First-principles data

trigonal Co2Rh3Ru in P3m1, #156, (11-20) surface plane, 7.9 Å film
functional: DFT-r2SCAN
mean NN distance: 2.485 angstrom
film thickness (nucleus to nucleus): 6.569 angstrom
min. internuclear distance: 2.367 angstrom

tetragonal Al4Pt2RhRu in P4mm, #99, (110) surface plane, 6.5 Å film
functional: DFT-r2SCAN
γ_surf: 1.62 J/m2

tetragonal Zn2MgSSe2 in I-4m2, #119, (100) surface plane, 7.9 Å film
functional: r2SCAN-L
calculated VBM–CBM gap: 2.54 eV

triclinic Pb7S3Se3Te in P1, #1, gallium replacing lead (site 2 of 7), 1 in 14
functional: DFT-HSE06
substitution energy E_sub: 0.89 eV

rhombohedral MgZrO3 (magnesium zirconium trioxide) in R3c, #161
functional: SevenNet-0+D3(BJ) (machine-learned potential)
volume: 11.7 Å³ per atom

post-perovskite magnesium metagermanate in Cmcm, #63, (110) surface plane, 8.1 Å film
functional: DFT-PBEsol
γ_surf: 1.59 J/m2

triclinic Sn3Zn4GeN8 in P1, #1
functional: DFT-PBEsol
electron effective mass m*: 0.07 m0

Hf4ZnN2 in P21/m, neutral H interstitial, 28-atom cell
functional: DFT-PBEsol
density of states within about 0.4 eV of the Fermi energy: 0.312 states/eV per atom

AlTaSi, (0001) slab, about 11 Å thick, with Ge for the outermost Al
functional: DFT-r2SCAN
E_vac − E_F: 4.12 eV

Hf2TaAu in P4/mmm, (110) surface, 11.8 Å film
functional: SG4
E_vac − E_F: 4.12 eV

hexagonal Ge5Si in P-62m, #189, (10-11) surface plane, 8.8 Å film, hydrogen-capped
functional: SCAN
ionization energy: 4.84 eV

monoclinic Al4Te5S in Cm, #8
functional: DFT-r2SCAN
volume: 33.0 Å³ per atom

MAX-phase GaTa2C, tin replacing tantalum, 1 in 16
functional: optB88-vdW
density of states within about 0.4 eV of the Fermi energy: 0.381 states/eV per atom

delafossite ScCuO2 in R-3m, Rh substituting for Cu, 1 in 13
functional: DFT-HSE06
remark: doubtful
calculated maximum bandgap in the neighbourhood of the Fermi energy: 1.657 eV
calculated highest occupied to lowest unoccupied eigenvalue gap: 1.383 eV
net spin magnetic moment per cell: 0.000 Bohr magnetons
maximum local spin moment: 0.000 Bohr magnetons
experimental value: undoped ScCuO2 (3-layer polytype, R-3m): optical gap 3.88 eV (powder, UV-vis absorption spectra)

tetragonal Al2Co3Mo in P4/mmm, #123, (110) surface plane, 9.7 Å film
functional: DFT-r2SCAN
remark: doubtful: it includes the strain energy of another functional's geometry
γ_surf: 2.69 J/m2

Cs2PdH4 in P42/mnm
functional: DFT-HSE06
unit-cell edge length a: 6.211 angstrom
cell parameter along the c axis: 9.034 angstrom